{"compound": "In3GaSe4", "space_group": "P3m1", "method": "PBE+D3(BJ)", "lattice constant a [Å]": 3.956, "lattice constant c [Å]": 16.54}
{"compound": "GeSe₂ (germanium diselenide)", "space_group": "I4̄2d, No. 122", "system": "(110) surface plane, 15.0 Å thick film", "method": "DFT-PBE", "surface energy [J/m2]": 0.4}
{"compound": "D023 zirconium trialuminide", "measured": "volume = 17.26 Å³/atom (diffraction)", "method": "DFT-PBEsol", "volume [Å³/atom]": 17}
{"compound": "tetragonal barium titanate", "system": "neutral missing Ba atom, cell size N_atoms = 30", "method": "DFT-PBE", "mean outward shift of the defect site's first shell of neighbours [Å]": 0.045, "largest shift of a host atom [Å]": 0.106}
{"compound": "ilmenite cadmium metastannate", "space_group": "R3̄, No. 148", "method": "DFT (LDA)", "volume [Å³/atom]": 13}
{"compound": "ordered Mg₀.₅Zn₀.₅Te", "space_group": "R3m, No. 160", "system": "(112̄0) surface plane, 6.6 Å thick film", "method": "DFT-PBEsol", "surface energy [J/m2]": 0.4}
{"compound": "CdCl₂ (cadmium chloride)", "space_group": "R3̄m, No. 166", "system": "two-dimensional crystal, thickness of 2 layers", "method": "DFT-r2SCAN", "electron affinity [eV]": 4.0}
{"compound": "CoAg", "space_group": "P6̄m2, No. 187", "system": "(112̄0) surface plane, 9.3 Å thick film", "method": "DFT-PBE", "remark": "doubtful: it includes the strain energy of another functional's geometry", "surface energy [J/m2]": 1.1}
{"compound": "Ga₂AlSb₃", "space_group": "P3m1, No. 156", "system": "(112̄0) surface plane, 4.4 Å thick film", "method": "PET-MAD-S 1.6 (machine-learned potential)", "surface energy [J/m2]": 0.5}
{"compound": "EuMnO₂", "space_group": "R3̄m, No. 166", "system": "(112̄0) surface plane, 3.4 Å thick film", "method": "DFT-PBE", "remark": "not the ground state", "surface energy [J/m2]": 0.6}
{"compound": "Ag₂CuSn", "space_group": "Pmm2, No. 25", "system": "As atom occupying a Sn lattice site (site 1 of 2), 25% As substitution", "method": "DFT-PBE", "lattice constant a [Å]": 4.657, "lattice constant b [Å]": 5.962, "lattice constant c [Å]": 5.081, "mean distance from the doped site to its 12 nearest neighbours [Å]": 2.897, "change in volume per atom [%]": -1.568}
{"compound": "TiMoTe₄", "space_group": "C2/m, No. 12", "system": "two-dimensional crystal, thickness of 2 layers", "method": "rev-vdW-DF2", "work function [eV]": 5.3}
{"compound": "ScSbSeTe2", "space_group": "R3m", "method": "r2SCAN+D3(BJ)", "computed band gap [eV]": 1.1}
{"compound": "rock-salt aluminum nitride", "system": "(110) surface plane, 10.0 Å thick film", "method": "DFT-r2SCAN", "surface energy [J/m2]": 3.6}
{"compound": "ordered CGe₀.₅Si₂.₅", "space_group": "Cm, No. 8", "method": "PET-OMat-S (machine-learned potential)", "volume [Å³/atom]": 15}
{"compound": "ordered W₀.₅Mo₀.₅O₃", "space_group": "Pm, No. 6", "system": "two-dimensional crystal, thickness of 2 layers", "method": "rev-vdW-DF2", "remark": "doubtful", "ionization energy [eV]": 7.9}